Calculated properties

According to HSE06, orthorhombic SiGe7 (Amm2) has a computed minimum direct band gap of 0.736 eV.
According to HSE06@PBE, rhombohedral potassium metaniobate has a computed minimum direct band gap of 5.180 eV.
According to HSEsol, tetragonal vanadium trifluoride oxide (P4_1) has a computed minimum direct band gap of 4.963 eV.
At the PBEsol level, monoclinic SiGe3O8 (C2) (+2% [010] uniaxial strain) shows a computed minimum direct band gap of 3.732 eV.
At the PBE level, SiGe (P3m1) shows a computed minimum direct band gap of 0.233 eV.
When unstrained AlP (zincblende, F-43m) is measured, the smallest direct gap is 3.62 eV (298 K). According to HSE06@PBE, zinc blende aluminum monophosphide (F-43m) ((110) biaxial strain, ε_∥ = -3%, ε_⊥ = 0) has a computed minimum direct band gap of 4.336 eV.
Experimentally, CdTe (F-43m) has a band gap of 1.47 eV (direct). According to HSE06, cubic cadmium(II) telluride (F-43m) has a computed minimum direct band gap of 1.601 eV.
According to LDA, orthorhombic Ge3Si3N8 (Imm2) ((001) biaxial strain, ε_∥ = +3%, ε_⊥ = 0) has a computed minimum direct band gap of 1.778 eV.
According to GW (G₀W₀@LDA), tetragonal CsKMgTe2 (P-4m2) has a computed minimum direct band gap of 2.606 eV.
As measured, unstrained KI (rock salt, Fm-3m) has a band gap of 6.34 eV (mostly low-temperature values). At the GW (G₀W₀@LDA) level, CsCl-type potassium iodide ((110) biaxial strain, ε_∥ = +2.4%, ε_⊥ = 0) shows a computed minimum direct band gap of 5.458 eV.
At the PBE level, rhombohedral GeSi4 (R3m) (-2.25% [11-20] uniaxial strain) shows a computed minimum direct band gap of 1.274 eV.
Experiment gives unstrained SiC (cubic, F-43m) a smallest direct gap of 6.0 eV (300 K). At the PBE+D3 level, 51R-carborundum (R3m) (+2% equibiaxial strain in (0001)) shows a computed minimum direct band gap of 3.055 eV.
At the PBE level, hexagonal AlB7N8 (P-6m2) shows a computed minimum direct band gap of 2.674 eV.
When unstrained SiO2 (P42/mnm) is measured, the optical gap is 8.75 eV (single crystal, 290 K, optical absorption threshold). At the WC level, high quartz (silicon(IV) oxide) (+1.2% equibiaxial strain in (10-10)) shows a computed minimum direct band gap of 6.063 eV.
According to PBE+D3(BJ), trigonal HfSn3S2Se6 (P3m1) (-0.8% equibiaxial strain in (0001)) has a computed minimum direct band gap of 0.861 eV.
According to PBE, orthorhombic Ca2ZrTiO6 (Pmm2) (same cell size and shape as Pb2ZrTiO6) has a computed minimum direct band gap of 2.927 eV.